Simulation summary

Task: estimate the DFT-r2SCAN result for a two-dimensional crystal of Janus PtSSe (1 layer thick) (remark: doubtful).
Answer: ionization potential 6.64 eV

Q: What does DFT-PBEsol give for a (010) thin film of Cd₂SnO₄ (cadmium stannate) (~10 Å thick)?
A: The ionization potential is 5.98 eV.

Q: What does DFT (LDA) give for a (001)-oriented surface of CaC₂ (calcium carbide) (I4/mmm) (9.5 Å thick layer)?
A: The ionization potential is 6.03 eV.

Q: What does HSE06@PBE give for the (010) surface of M'-YTaO4 (P2/c) (5.4 Å film)?
A: The ionization potential is 8.90 eV.

Task: estimate the DFT-PBEsol result for a (110)-oriented surface of GaSb (gallium antimonide) (13.0 Å thick layer).
Answer: ionization potential 4.51 eV
In experiments on it, the ionisation energy is 4.91 eV ((110) face).

Q: What does DFT-r2SCAN give for the (001) surface of BaMoS4 (I41/a) (4.1 Å film)?
A: The ionization potential is 6.13 eV.

Q: What does DFT-PBE give for a two-dimensional crystal of MnBr₂ (manganese(II) bromide)?
A: The ionization potential is 6.02 eV.

Task: estimate the PBE+D3 result for the (11-20) surface of In3GaP4 (R3m) (6.1 Å film).
Answer: ionization potential 5.11 eV

Task: estimate the r²SCAN0 result for the (112̄0) YAlInN₃ surface (P3m1) (8.1 Å thick layer).
Answer: ionization potential 4.85 eV

Task: estimate the HSE06@PBE result for the (010) surface of Ga2Al3P5 (Cm) (3.9 Å film).
Answer: ionization potential 6.38 eV

Task: estimate the DFT-r2SCAN result for the (010) surface of Sc2TiSiO7 (Cm) (4.3 Å film).
Answer: ionization potential 5.52 eV

Q: What does rev-vdW-DF2 give for a two-dimensional crystal of SnGeSeTe (Pm) (thickness of 3 layers) (remark: doubtful)?
A: The ionization potential is 3.87 eV.